## Ti3Te4 in P63/m, no. 176
r2SCAN results
volume: 27.4 Å³/atom

## InP3O9 in Cc, no. 9
r2SCAN+rVV10 results
volume: 13.0 Å³/atom
experimental value: volume = 13.12 Å³/atom (diffraction)

## SnHf3O8 in P1, no. 1
r2SCAN results
volume: 11.7 Å³/atom

## V2ScO6 in P-1, no. 2
r2SCAN+U results
volume: 11.2 Å³/atom

## Cu3Er2RbSe5 in Cmcm, no. 63
r2SCAN+rVV10 results
volume: 22.2 Å³/atom
experimental value: volume = 22.87 Å³/atom (diffraction)

## Nb2CoO6 in P42/mnm, no. 136
r2SCAN results
volume: 11.4 Å³/atom
experimental value: Nb2CoO6 (Pbcn): volume = 11.32 Å³/atom (diffraction)

## β-HgS in F-43m
r2SCAN+rVV10 results
volume: 25.6 Å³/atom
experimental value: volume = 25.05 Å³/atom (diffraction)

## Si3Te2S in P-3m1, no. 164
r2SCAN+rVV10 results
volume: 21.6 Å³/atom

## ZnBaP2O7 in P-1, no. 2
r2SCAN0 results
volume: 12.9 Å³/atom
experimental value: volume = 13.01 Å³/atom (diffraction)

## FeTi3 in Fm-3m, no. 225
r2SCAN results
volume: 15.5 Å³/atom

## C5H11PN2F4 in P-1, no. 2
r2SCAN+rVV10 results
volume: 8.2 Å³/atom
experimental value: volume = 8.93 Å³/atom (173 K, diffraction)

## YSb3Te6 in P21/m, no. 11
r2SCAN+rVV10 results
volume: 33.3 Å³/atom

## rock-salt CaTe in Fm-3m, no. 225
r2SCAN results
volume: 32.5 Å³/atom
experimental value: volume = 31.93 Å³/atom (diffraction)

## YGd3O6 in R-3, no. 148
r2SCAN results
volume: 15.6 Å³/atom

## SrCa3O4 in Pm-3m
r2SCAN results
volume: 14.7 Å³/atom

## FeNbB in P-62m, no. 189
r2SCAN results
volume: 11.1 Å³/atom
experimental value: volume = 11.22 Å³/atom (diffraction)